Simulation summary

| formula | space group | system | functional | remark | result | observed |
|---|---|---|---|---|---|---|
| MnTe | P63/mmc | - | optB88-vdW | doubtful: it relaxed to a cell whose proportions differ from the given one's by over 8% | volume 23.8 Å³ per atom | MnTe (Fm-3m): volume = 26.73 Å³/atom (diffraction) |
| GeMgN2 | No. 166 | +1% biaxial strain in the (0001) plane | GGA-PBEsol | without LO-TO splitting | highest zone-center phonon frequency 655 cm⁻¹ | - |
| BaNb2O6Sn | No. 123 | - | MACE-MPA-0 (machine-learned potential) | - | formation energy -2.45 eV per atom | - |
| Ge5Si2Sn | No. 160 | - | GGA-PBE | - | density of states within about 0.2 eV of the Fermi level 0.052 states/eV per atom | - |
| Al5InN5Sb | No. 156 | +2% biaxial strain in the (0001) plane | GGA-PBEsol | - | lattice constant a 3.231 Å; lattice constant c 18.31 Å; density 4.430 g/cm³; mean distance to the nearest neighbour 1.990 Å; shortest distance from Sb to its first shell of neighbours 2.894 Å; longest distance from Sb to its first shell of neighbours 3.338 Å | - |
| GeRu4Si3 | No. 146 | +2.4% uniaxial strain along [0001], other dimensions held | GGA-PBEsol | doubtful: the gap is so narrow that the bands may be crossed or inverted | calculated smallest direct gap 0.238 eV | - |
| CdCo4MgO8 | No. 216 | +0.75% biaxial strain in the (110) plane | GGA-PBE | - | energy relative to the unstrained cell 0.945 meV/atom; mean in-plane stress, positive in tension 2.175 GPa | - |
| CdF2H2Zn | No. 65 | - | GGA-PBEsol | - | lattice constant a 5.983 Å; lattice constant b 7.299 Å; lattice constant c 3.162 Å; density 5.239 g/cm³; mean distance to the nearest neighbour 1.890 Å; shortest distance from F to its first shell of neighbours 1.938 Å | - |
| Ag6CrGeS8 | No. 6 | +2% biaxial strain in the (010) plane, other dimensions held | GGA-PBEsol | - | mean distance to the nearest neighbour 2.299 Å; shortest distance from S to its first shell of neighbours 2.095 Å; longest distance from S to its first shell of neighbours 2.522 Å | - |
| Ni4SiGe3 | Pm | +2% uniaxial strain along [010] | r²SCAN | - | volume 13.0 Å³ per atom | - |
| defect chalcopyrite Al2CdS4 | - | -1% biaxial strain in the (110) plane | GGA-PBEsol | - | energy relative to the unstrained cell 1.290 meV/atom; mean in-plane stress, positive in tension -0.845 GPa | - |
| GePb2Si | No. 160 | on the lattice of Sn2GeSi | r²SCAN | doubtful | density of states within about 0.2 eV of the Fermi level 0.057 states/eV per atom | - |
| Ag2Ge2O3 | No. 166 | at 6 GPa | GGA-PBEsol | - | lattice constant a 5.459 Å; lattice constant c 10.88 Å; density 7.254 g/cm³; mean distance to the nearest neighbour 2.054 Å; shortest distance from Ag to its first shell of neighbours 2.403 Å; longest distance from Ag to its first shell of neighbours 2.730 Å | - |
| MoS4Zr | No. 187 | - | GGA-PBEsol | doubtful | density of states within about 0.2 eV of the Fermi level 0.188 states/eV per atom | - |
| Bi2O8OsTa | No. 82 | - | GGA-PBE | - | volume 13.9 Å³ per atom | - |
| InNi2PTi2 | No. 160 | on the lattice of Ti2Ni2AlP | PET-OMat-S+D3(BJ) (machine-learned potential) | - | elastic constant C44 86.19 GPa | - |